When Ga$_{2}$Al$_{3}$B$_{3}$N$_{8}$ (P-6m2, No. 187) is calculated with v2-sregTM, the m$_{e}$* is 0.79 m_e.
We ran PET-OMat-S (machine-learned potential) on Ta$_{2}$MoGe$_{2}$Si$_{4}$ (C2, No. 5) (pressure: 3 GPa) and found that its average volume per atom is 14.6 Å³/atom.
When SrLi2Pt (Cmcm) is calculated with hybrid DFT (HSE06), the ΔE$_{f}$ is -0.50 eV per atom.
When Co$_{7}$Pd (Imm2, No. 44) is calculated with DFT-PBEsol, the average volume per atom is 11.0 Å³/atom.
When Au$_{2}$Co$_{2}$TeO$_{6}$ (C2/m, No. 12) is calculated with DFT-PBEsol, the average volume per atom is 13.5 Å³/atom.
We ran vdW-DF2 on YPtP (P-6m2, No. 187) and found that its elastic stiffness coefficient c$_{13}$ is 60.05 GPa, its elastic stiffness coefficient c$_{33}$ is 131.8 GPa, its elastic stiffness coefficient c$_{44}$ is 35.23 GPa, its ν (Hill average) is 0.360, its polycrystalline longitudinal sound velocity is 4.213 km/s and its transverse sound velocity v$_{t}$ of the polycrystalline aggregate is 1.970 km/s.
We ran PET-OMat-S (machine-learned potential) on Sc$_{2}$FeC$_{2}$ (C2/m, No. 12) and found that its min. optical phonon freq. at Γ (imag. as negative) is 142.4 1/cm.
We ran DFT (LDA) on Na$_{2}$O (Fd-3m, No. 227) ((111)-plane biaxial strain: +1%) and found that its theoretical E$_{gap}$ is 1.21 eV.
We ran hybrid DFT (HSE06) on Cu6Hf2TaAs6 (P-31m) and found that its DOS within ~0.4 eV of E$_{F}$ is 0.256 states/eV per atom.
When GeSe2 (P-3m1) is calculated with vdW-DF3-opt1, the DOS within ~0.2 eV of E$_{F}$ is 0.393 states/eV per atom, the average Fermi velocity is 3.248 10⁵ m/s and the ΔE relative to P41212 is 31.05 meV/atom.
When Sr$_{4}$Pd$_{2}$Au (R3m, No. 160) (R3m-type order, 75% pairs of dissimilar atoms) is calculated with DFT (r2SCAN), the ΔE$_{f}$ is -0.56 eV per atom.
When Al$_{4}$N$_{2}$AsSb (Pmm2, No. 25) is calculated with DFT-PBEsol, the DOS within ~0.2 eV of E$_{F}$ is 0.222 states/eV per atom.
When CdSnO$_{2}$Br$_{2}$ (P4mm, No. 99) is calculated with r²SCAN+rVV10, the average volume per atom is 19.3 Å³/atom.
We ran DFT-PBEsol on K$_{4}$Na$_{2}$PBi (P-6m2, No. 187) and found that its min. optical phonon freq. at Γ (imag. as negative) is 48.17 1/cm.
We ran LDA+SOC on a 2D form of ordered GaSe$_{0.5}$S$_{0.5}$ and found that its reciprocal of the direction-averaged inverse hole effective mass is 3.011 m_e.
When V$_{2}$Pt$_{6}$B (Fm-3m, No. 225) is calculated with MACE-MPA-0 (machine-learned potential), the polycrystalline longitudinal sound velocity is 4.050 km/s, the transverse sound velocity v$_{t}$ of the polycrystalline aggregate is 1.563 km/s and the θ$_{D}$^el is 215.3 K.
When Ge$_{5}$Si$_{2}$ (R3m, No. 160) (pressure: 3 GPa) is calculated with LAK, the theoretical E$_{gap}$ is 0.91 eV.
We ran DFT (r2SCAN) on Sr$_{4}$CrFeO$_{6}$ (C2/m, No. 12) (ε_[001] = +0.8%, uniaxial) and found that its net magnetic moment μ is 0.00 Bohr magnetons per atom.
We ran hybrid DFT (HSE06) on Y$_{5}$Mo$_{2}$O$_{12}$ (C2/m, No. 12) (ε_[100] = +1.5%, uniaxial) and found that its theoretical E$_{gap}$ is 1.31 eV.
We ran DFT-PBEsol on Sn$_{2}$Ta$_{2}$O$_{7}$ (C2/m, No. 12) and found that its average volume per atom is 13.7 Å³/atom. In experiments on Sn2Ta2O7 (Fd-3m), the volume is 13.04 Å³/atom (diffraction).
We ran r²SCAN+D3(BJ) on SbAsSe$_{4}$ (P-1, No. 2) and found that its ΔE$_{f}$ is -0.16 eV per atom.
When Sc2FeAl4Sn2 (I4/mmm) is calculated with DFT-PBEsol, the average volume per atom is 18.5 Å³/atom.
We ran MACE-MPA-0 (machine-learned potential) on NiAu$_{2}$ (Cmmm, No. 65) (ordered, space group Cmmm) and found that its transverse sound velocity v$_{t}$ of the polycrystalline aggregate is 1.495 km/s and its θ$_{D}$^el is 200.6 K.
When stannite Cu2HgGeS4 (I-42m) is calculated with HISS, the theoretical smallest valence-to-conduction band gap at the same k-point is 1.652 eV. Measurements on Cu2HgGeS4 (high-temperature orthorhombic, Pmn21) find a band gap of 1.6 eV.
When FeCo$_{2}$Al$_{4}$ (I4/mmm, No. 139) is calculated with DFT (r2SCAN) (remark: doubtful), the transverse sound velocity v$_{t}$ of the polycrystalline aggregate is 4.492 km/s and the θ$_{D}$^el is 627.3 K.
When WRu$_{3}$ (Imm2, No. 44) (under uniaxial strain of -4.5% in the [001] direction, other dimensions fixed) is calculated with GAM, the DOS within ~0.2 eV of E$_{F}$ is 0.807 states/eV per atom and the average Fermi velocity is 4.560 10⁵ m/s.
We ran evGW0@PBEsol on Ba4Zn2PNAs2 (Pm) (-0.5% biaxial strain in the (001) plane) (remark: doubtful: the step to a band edge, which was taken from another method's bands, may not hold here) and found that its theoretical E$_{gap}$ is 1.07 eV.
When CH$_{2}$Br$_{2}$ (C2/c, No. 15) is calculated with r²SCAN+D3(BJ), the m$_{e}$* is 0.83 m_e.
When NbW$_{2}$B$_{6}$ (R-3m, No. 166) is calculated with rev-vdW-DF2, the average volume per atom is 9.0 Å³/atom.
When SrZrN$_{2}$ (R-3m, No. 166) is calculated with GW (G₀W₀@HSE06), the theoretical E$_{gap}$ is 1.09 eV.
When Ag$_{2}$HgSiSTe$_{3}$ (Cm, No. 8) is calculated with MACE-MPA-0+D3(BJ) (machine-learned potential), the average volume per atom is 28.7 Å³/atom.
When NaLaZr$_{2}$O$_{6}$ (R3, No. 146) is calculated with MACE-MPA-0 (machine-learned potential), the average volume per atom is 14.0 Å³/atom.